First-principles data

In experiments on SnO (P4/nmm), the formation enthalpy is -285.8 kJ/mol (298 K, Barin thermochemical tables). In experiments on SnO (tP4, P4/nmm), the density is 6.45 g/cm³. In experiments on SnO (tetragonal, P4/nmm), the cohesive energy is 4.3188 eV per atom (0 K).
Task: estimate the r²SCAN+rVV10 result for SnO (I4/m).
Answer: energy above the convex hull 162 meV/atom, cohesion energy 4.46 eV/atom, D$_{calc}$ 5.23 g/cc and formation enthalpy with spin-orbit coupling -1.291 eV/atom